First-principles data

Formula	Symmetry	Case	lab value	Theory	Remark	Volume [Å³ per atom]
Ru2CoNiPt4	R-3m	-	-	SevenNet-0 (machine-learned potential)	-	14.1
Sn2Ge5Si5	P3m1	-	-	GFN1-xTB (tight binding)	-	24.5
Ba2BiTaS6	Fm-3m	-	-	PBEsol	-	26.0
Pt2Pd2GeSi3	Pm	(001)-plane biaxial strain: -2%	-	PBE	-	15.4
Pb2ZrSnO6	I4/m	P = 8 GPa	-	PBEsol	-	13.1
SnSi3Ge4	P-4m2	-	-	PBE	-	23.7
B4N3As	Imm2	-	-	PBE+D3(BJ)	-	10.9
H2MnFeO4	Pmc21	uniaxially strained by -1.5% along [010]	-	PBEsol	-	7.9
TlLi2CuS2	P-6m2	-	-	PBE	-	19.2
CdZn5O6	Cm	-1.2% biaxial strain in the (100) plane	-	revPBE	-	13.0
manganous oxide	I-4m2	(001)-plane biaxial strain: +1.5%	unstrained MnO (Fm-3m): volume = 10.96 Å³/atom (diffraction)	SevenNet-0 (machine-learned potential)	doubtful: it relaxed to a cell whose proportions differ from the given one's by over 8%	14.3
In4TeSe2S	R3m	-	-	LDA	-	28.8
HgMnS2	P3m1	-	-	PBE	not the ground state	24.4
ε1-tricopper germanide	-	-	-	SevenNet-0 (machine-learned potential)	-	12.8
FeCoPtNi	Pmmm	P = 4.5 GPa	-	PBE	-	12.2
Ni2GeSi	Pmc21	(001)-plane biaxial strain: -1.2%	-	MACE-MPA-0 (machine-learned potential)	-	12.7